First-principles data

Within PBEsol, Ce3BC3 (P4/mmm) is found to have a phonon-limited resistivity at 300 K of 22.1 μΩ cm.
Within PBEsol, MgZrRh2 (Fm-3m) is found to have a phonon-limited resistivity at 300 K of 10.1 μΩ cm.
Ni3ZnGaSn (P-6m2) was studied in PBEsol, where its phonon-limited resistivity at 300 K equals 6.9 μΩ cm.
CaYCdIn (F-43m) was studied in r2SCAN, where its phonon-limited resistivity at 300 K equals 20.2 μΩ cm.
Nb2SnSb3 (Fmm2) was studied in PBEsol, where its phonon-limited resistivity at 300 K equals 45.1 μΩ cm.
Within r2SCAN, ScPdZn (Cmcm) is found to have a phonon-limited resistivity at 300 K of 17.5 μΩ cm.
AlB2-type scandium diboride (P6/mmm) was studied in r2SCAN, where its phonon-limited resistivity at 300 K equals 8.7 μΩ cm. Measurements on ScB2 (P6/mmm) find a resistivity of 15 μΩ cm (295 K).
Ti2AsN (P6_3/mmc) was studied in PBEsol, where its phonon-limited resistivity at 300 K equals 24.1 μΩ cm.
Within r2SCAN, RhIrAl2 (Fm-3m) is found to have a phonon-limited resistivity at 300 K of 5.1 μΩ cm.
Within PBEsol, ScZrHg (I4mm) is found to have a phonon-limited resistivity at 300 K of 36.5 μΩ cm.
YCo2Si2 (I4/mmm) was studied in PBEsol, where its phonon-limited resistivity at 300 K equals 13.9 μΩ cm.
Within PBEsol, ZrRuAs (P-62m) is found to have a phonon-limited resistivity at 300 K of 154.9 μΩ cm.
Within PBEsol, LaMg2Si2 (P4/mmm) is found to have a phonon-limited resistivity at 300 K of 18.8 μΩ cm.
Within r2SCAN, 1T-palladium ditelluride is found to have a phonon-limited resistivity at 300 K of 23.4 μΩ cm. In experiments on it, the resistivity is 23 μΩ cm (single crystal, 295 K, electrical transport).
Within PBEsol, ScTiGe (P4/nmm) is found to have a phonon-limited resistivity at 300 K of 45.9 μΩ cm.
ScMgCd2 (Fm-3m) was studied in r2SCAN, where its phonon-limited resistivity at 300 K equals 10.0 μΩ cm.
Within PBEsol, LaCo2B2 (I4/mmm) is found to have a phonon-limited resistivity at 300 K of 20.6 μΩ cm. Measurements on it find a resistivity of 70 μΩ cm (polycrystal, 300 K, DC four-probe).
Within r2SCAN, Li4BaCaPt4 (P4/mmm) is found to have a phonon-limited resistivity at 300 K of 11.9 μΩ cm.
OsSi (Pm-3m) was studied in r2SCAN, where its phonon-limited resistivity at 300 K equals 4.6 μΩ cm.
Sc3MgO (Pm-3m) was studied in PBEsol, where its phonon-limited resistivity at 300 K equals 24.4 μΩ cm.
C15 ScAl2 was studied in r2SCAN, where its phonon-limited resistivity at 300 K equals 16.2 μΩ cm.
Within PBEsol, L10 PdCd is found to have a phonon-limited resistivity at 300 K of 3.2 μΩ cm.
CaZnGeH (P4/nmm) was studied in r2SCAN, where its phonon-limited resistivity at 300 K equals 23.5 μΩ cm.
Within PBEsol, epsilon-Ti2N (P42/mnm) is found to have a phonon-limited resistivity at 300 K of 20.4 μΩ cm.
Within PBEsol, Hf2C (P-3m1) is found to have a phonon-limited resistivity at 300 K of 23.3 μΩ cm.
CaMg2 (Fd-3m) was studied in r2SCAN, where its phonon-limited resistivity at 300 K equals 9.3 μΩ cm.
Within r2SCAN, LaNiSi (I41md) is found to have a phonon-limited resistivity at 300 K of 116.4 μΩ cm.
Within PBEsol, Os2AlSi (Fm-3m) is found to have a phonon-limited resistivity at 300 K of 9.0 μΩ cm.
Sc3Ir3SnP2 (P-62m) was studied in r2SCAN, where its phonon-limited resistivity at 300 K equals 33.3 μΩ cm.
Within PBEsol, ScZrN2 (P4/mmm) is found to have a phonon-limited resistivity at 300 K of 9.8 μΩ cm.
NaCl-type thorium monoantimonide was studied in PBEsol, where its phonon-limited resistivity at 300 K equals 18.6 μΩ cm.
Within PBEsol, La2CdH2 (I4/mmm) is found to have a phonon-limited resistivity at 300 K of 48.4 μΩ cm.